Computed values

cubic perovskite YAlO3 (Pm-3m) / PBEsol / elastic stiffness constant C$_{44}$: 154.3 GPa
PdNi (P-6m2, no. 187), (10-10) in-plane biaxial strain of +0.75% / PBE / unit-cell parameter c: 4.261 Å / theoretical density: 10.15 g cm⁻³ / average nearest-neighbor distance: 2.640 Å / shortest center-to-vertex distance in the Ni coordination polyhedron: 2.640 Å / longest Ni bond length in the first coordination shell: 2.726 Å / lattice strain perpendicular to the (10-10) planes: -0.803 %
ZrNbMn (Imma, no. 74), uniaxial strain ε = +0.8% along [001] / PBE / longest Nb bond length in the first coordination shell: 3.091 Å / strain averaged over the two transverse directions: -0.314 %
WSTe (R3m), at 2 GPa / PBE+D3(BJ) / a-axis lattice constant: 3.304 Å / unit-cell parameter c: 18.75 Å / theoretical density: 9.653 g cm⁻³ / average nearest-neighbor distance: 2.515 Å / avg. NN distance at the W site (6 neighbors): 2.564 Å
TaNb2AsP2 (Cm), +1% uniaxial strain along [100] / PBE / average volume per atom: 16.6 Å³/atom
GaAlAsSb (R3m) / PET-MAD-S 1.6 (machine-learned potential) / lowest zone-centre optic mode frequency (negative when imaginary): 60.52 1/cm
B3 ZnO / vdW-DF2 / average volume per atom: 13.1 Å³/atom [expt.: ZnO (P63mc): volume 11.90 Å³/atom (293 K, diffraction)]
pyrite-type CoSe$_2$, uniaxially strained by +2% along [111], zero transverse strain / PBEsol / average nearest-neighbor distance: 2.380 Å / shortest center-to-vertex distance in the Se coordination polyhedron: 2.374 Å / longest Se bond length in the first coordination shell: 2.599 Å
Fe4O3S3 (R32), at 5 GPa / PBE (remark: not the ground state) / N(E) within ~0.2 eV of E$_F$: 0.667 states/eV per atom / spin polarization near E$_F$: -92.77 % / largest local magnetic moment (spin contribution): 1.203 μ_B
L10 NiFe, at a pressure of 3 GPa / PBEsol / a-axis lattice constant: 2.453 Å / unit-cell parameter c: 3.523 Å / theoretical density: 8.976 g cm⁻³ / average nearest-neighbor distance: 2.453 Å / shortest center-to-vertex distance in the Ni coordination polyhedron: 2.453 Å / longest Ni bond length in the first coordination shell: 2.472 Å [expt.: NiFe (tetrataenite, P4/mmm) at ambient pressure: density 8.28 g/cm³; NiFe (tetrataenite, tetraauricupride type, P4/mmm) at ambient pressure: a = 2.533, c = 3.582 Å (primitive tetragonal cell, Z=1)]
Al$_3$SbAs$_2$ (P3m1, no. 156), +4.5% [11-20]/[1-100] shear strain / HSE06@PBE / computed band gap E$_g$: 1.01 eV
diamond cubic Si (Fd-3m, no. 227) / GFN1-xTB (tight binding) / computed band gap E$_g$: 0.59 eV [expt.: band gap 1.1 eV (diamond cubic)]
Cd$_5$HgTe$_6$ (P3m1, no. 156) / PET-OMat-S (machine-learned potential) (remark: without LO-TO splitting) / maximum zone-center phonon frequency (no LO-TO splitting): 147 1/cm
Ga$_2$InAsSb$_2$ (I-4m2, no. 119), +1.5% [001]/[110] shear strain / MACE-MPA-0 (machine-learned potential) / strain energy per atom: -1.313 meV per atom / τ$_{shear}$: -0.211 GPa
NaDyPd$_6$O$_8$ (Pm-3, no. 200) / SevenNet-l3i5 (machine-learned potential) / enthalpy of formation: -1.09 eV/atom
TiNbGe2 (Cmmm) / PW91 / N(E) within ~0.2 eV of E$_F$: 0.525 states/eV per atom / average electron speed at the Fermi level: 4.119 10⁵ m/s
PtCoAl$_4$ (P4/mmm, no. 123) / PBE / computed band gap E$_g$: 0.00 eV
Ba2H3NO6 (P-62m) / PBEsol / lowest zone-centre optic mode frequency (negative when imaginary): -47.32 1/cm / mean electronic dielectric constant ε$_∞$: 2.979 / isotropically averaged refractive index n(λ → ∞): 1.726 / birefringence Δn (n$_e$ − n$_o$): -0.052 [expt.: size of the birefringence 0.08 (at 589.6 nm, retardation in a polarizing microscope)]
SiO$_2$ (I4$_1$/amd, no. 141) / SevenNet-0 (machine-learned potential) / lowest zone-centre optic mode frequency (negative when imaginary): 301.5 1/cm
TlSe-type TlInTe$_2$, (110) in-plane biaxial strain of +1% / CHGNet 0.3.0 (machine-learned potential) / strain energy per atom: 0.242 meV per atom / average in-plane stress (σ$_{xx}$ + σ$_{yy}$)/2 (tensile > 0): 0.102 GPa
Cs$_2$TeSe$_2$ (Cmc2$_1$, no. 36), uniaxially strained by +1.6% along [010], zero transverse strain / LDA / computed band gap E$_g$: 0.67 eV
GeSi5 (Pmma) / GFN1-xTB (tight binding) / computed band gap E$_g$: 0.42 eV
rock-salt LiCl (Fm-3m, no. 225) / PW91 (remark: doubtful) / hole eff. mass (directional harmonic avg.): 1.142 m0
FeZrPTe$_2$, sheet / PBEsol (remark: doubtful) / work function: 4.78 eV